Volume: calculated and measured

CH2N6O2 (P-1). Calculations give 10.71 Å³/atom with r²SCAN+rVV10. Experiment gives 11.54 Å³/atom (293 K, diffraction).

Rb7Mn12Sb12 (C2/m). Calculations give 30.23 Å³/atom with r²SCAN+rVV10. Measurements give 30.92 Å³/atom (173 K, diffraction).

C14H28N2O4 (P-1). Calculations give 7.94 Å³/atom with r²SCAN+rVV10. Measurements give 8.64 Å³/atom (296 K, diffraction).

MoCl3 (C2/c). Calculations give 22.63 Å³/atom with r²SCAN+rVV10. Experiment gives 22.32 Å³/atom (diffraction).

C3H5N5 (P21/c). Calculations give 8.44 Å³/atom with r²SCAN+rVV10, 8.75 Å³/atom with r²SCAN+D3(BJ), 8.767 Å³/atom with rVV10, 8.873 Å³/atom with PET-OMat-S+D3(BJ) (machine-learned potential) and 9.065 Å³/atom with HSE06+D3(BJ). In the lab it is 9.01 Å³/atom (298 K, diffraction) and 9.31 Å³/atom (295 K, diffraction).

NbPSe (Immm). Calculations give 17.02 Å³/atom with PBEsol, 17.77 Å³/atom with BEEF-vdW, 17.65 Å³/atom with PBE, 17.44 Å³/atom with r²SCAN+rVV10, 17.59 Å³/atom with optB86b-vdW, 17.2 Å³/atom with HSE06, 17.74 Å³/atom with PET-OMat-S (machine-learned potential) and 17.59 Å³/atom with r2SCAN. In the lab it is 17.15 Å³/atom (diffraction).

Cs4CaMg3F12 (R-3m). Calculations give 16.77 Å³/atom with r2SCAN. Experiment gives 16.65 Å³/atom (293 K, diffraction).

SmRh2 (Fd-3m). Calculations give 17.91 Å³/atom with optB86b-vdW, 17.96 Å³/atom with r2SCAN, 18.65 Å³/atom with MACE-MPA-0 (a learned potential that was trained on PBE), at its own relaxed structure and not DFT's, 17.78 Å³/atom with HSE06, 17.12 Å³/atom with LDA, 17.8 Å³/atom with PBE0, 18.37 Å³/atom with PBE and 17.56 Å³/atom with PBEsol. Measurements give 17.61 Å³/atom (diffraction) and 17.86 Å³/atom (diffraction).